BaMgO2 (P4/nmm); HSE06+BSE; n_BSE(589 nm) 2.089
YAgSSe (P21); r2SCAN+D3(BJ)-ATM; lowest optical-branch frequency at the BZ center (negative for an imaginary mode) 36.94 cm⁻¹; mean electronic dielectric constant ε_∞ 7.476; polarization-averaged long-wavelength refractive index 2.734
Br4Cl2Rb2Ti (C2/m); PBEsol; theoretical electronic band gap 1.58 eV
CrRbS2 (R3m); r²SCAN; ΔH_f -1.23 eV/atom
AlAsIn2Sb2 (P3m1), +1% biaxial strain in the (0001) plane; r2SCAN+SOC; elastic strain energy 1.993 meV atom⁻¹; mean in-plane stress (negative in compression) 1.021 GPa
CaF6HgZn (Imm2); r2SCAN+D4; mean electronic dielectric constant ε_∞ 2.711; polarization-averaged long-wavelength refractive index 1.646
Sn2AlTaO6 (R-3); PBEsol; ΔH_f -2.20 eV/atom
Al4TeSe2S (Pm); MACE-MPA-0+D3(BJ) (machine-learned potential); ΔH_f -0.61 eV/atom
AlCu2Se4Tl (I-42m); PBE0; theoretical electronic band gap 1.20 eV
BiInS2 (R3m); HSE06; theoretical minimum direct band gap 0.570 eV
AlIn2N4Sc (Amm2); LDA; theoretical minimum direct band gap 1.415 eV
Au4SbSr (F-43m); HSE06; theoretical electronic band gap 0.00 eV
MgO3Zn2 (I4/mmm), -1.6% biaxial strain in the (001) plane; PBEsol; lowest optical-branch frequency at the BZ center (negative for an imaginary mode) 126.2 cm⁻¹; direction-averaged lattice contribution to the thermal conductivity at 300 K 13.35 W m-1 K-1; κ_lat ⊥ c at 300 K 15.02 W m-1 K-1; lattice thermal conductivity (κ_xx + κ_yy + κ_zz)/3 at 300 K with one isotope per element 13.62 W m-1 K-1
CdHg3STe3 (R3m); PBEsol; G_Hill 12.58 GPa; VRH-averaged elastic modulus E 34.45 GPa; second-order elastic constant C11 62.12 GPa; second-order elastic constant C12 34.37 GPa; second-order elastic constant C13 31.72 GPa; second-order elastic constant C33 74.84 GPa
Ag3AuSe2 (R32); LDA; V/N 20.9 Å³/atom [experimental value: Ag3AuSe2 (I4132): volume 20.62 Å³/atom (diffraction)]
CGa4O4 (I-4), +0.5% uniaxial strain along [110]; PBEsol (remark: without LO-TO splitting); maximum zone-center phonon frequency (no LO-TO splitting) 757 cm⁻¹
Mo3Zn (Pm-3n); PBEsol+DMFT; maximum long-time d-shell magnetic moment in the paramagnetic phase 0.099 μ_B; largest instantaneous d-shell magnetic moment 1.764 μ_B; mass enhancement m*/m 1.117
CrNb6 (C2/m), -1% uniaxial strain along [100]; r²SCAN; a 10.13 Å; unit-cell parameter b 3.245 Å; c-axis lattice parameter 7.375 Å; D_calc 8.469 g/cc; mean nearest-neighbour (NN) spacing 2.722 Å; minimum distance from Nb to its nearest neighbors 2.673 Å
PbGeTe4 (I422), +0.5% biaxial strain in the (001) plane; r²SCAN; V/N 31.5 Å³/atom
L12 TaCo3 (Pm-3m), +2.4% biaxial strain in the (111) plane; PBEsol; theoretical electronic band gap 0.00 eV
Al5NAsP2Sb (Cm); SevenNet-l3i5 (machine-learned potential); V/N 20.1 Å³/atom
AlAsB5P5 (Pm); rMS-RPBEl; V/N 13.5 Å³/atom
ZrTaAlC (P-6m2); PET-MAD-S 1.6 (machine-learned potential); V/N 15.7 Å³/atom
tetragonal double perovskite barium yttrium tantalate; DD-r2SCANH; theoretical minimum direct band gap 6.103 eV [experimental value: Ba2YTaO6 (Fm-3m): band gap 4.6 eV (powder, diffuse reflectance)]
K2P2Pt (Cmcm); SCAN+rVV10; V/N 25.6 Å³/atom
HfMoN4Zr2 (P3m1); HSE06; V/N 11.2 Å³/atom
Sc3Zn (I4/mmm); PBEsol (remark: without LO-TO splitting); maximum zone-center phonon frequency (no LO-TO splitting) 274 cm⁻¹
NbPd4 (I4/m), -0.5% biaxial strain in the (001) plane; PBEsol; lowest optical-branch frequency at the BZ center (negative for an imaginary mode) 139.0 cm⁻¹
Cu2Mg3 (P-3m1); PBEsol (remark: without LO-TO splitting); maximum zone-center phonon frequency (no LO-TO splitting) 289 cm⁻¹
YLu3Zr2P6 (Amm2), +0.75% biaxial strain in the (010) plane; r²SCAN (remark: without LO-TO splitting); maximum zone-center phonon frequency (no LO-TO splitting) 347 cm⁻¹
CsF6HfK (P312); rev-vdW-DF2; ΔH_f -3.55 eV/atom
Bi2Ge3SeTe5 (R3m); HSE06; electronic DOS in a window of about ±0.4 eV centered on the Fermi energy 0.198 states/eV per atom